HfGe2N4 (space group P63/mmc); DFT (r2SCAN); mean atomic volume 13 Å^3/atom
CuAgBi (space group P1, triclinic); r²SCAN+rVV10; mean atomic volume 22 Å^3/atom
Sr2Lu2O5 (space group Pbam, orthorhombic); DFT (r2SCAN); mean atomic volume 15 Å^3/atom
CuHfTaTe5 (space group P21/m, monoclinic); r²SCAN+rVV10; mean atomic volume 28 Å^3/atom
PdRuO2 (space group P21/m, monoclinic); DFT (r2SCAN); mean atomic volume 12 Å^3/atom
BiTa2S7 (space group P21/m, monoclinic); r²SCAN+rVV10; mean atomic volume 22 Å^3/atom
TaCo4Ge4 (space group C2/m); DFT (r2SCAN); mean atomic volume 13 Å^3/atom
Pt2Ga2Te5 (space group P-3m1, trigonal); r²SCAN+rVV10; mean atomic volume 27 Å^3/atom
Cu7Zn7In (space group P21/m, monoclinic), non-spin-polarized; DFT (r2SCAN); mean atomic volume 13 Å^3/atom
Ru2AgGe (space group P21, monoclinic); DFT (r2SCAN); mean atomic volume 15 Å^3/atom
MnFe3B2 (space group Fdd2); DFT (r2SCAN); mean atomic volume 9 Å^3/atom
millerite (nickel(II) sulfide) (space group R3m, rhombohedral); r²SCAN+rVV10; mean atomic volume 13 Å^3/atom [lab value: volume 13.96 Å³/atom (diffraction)]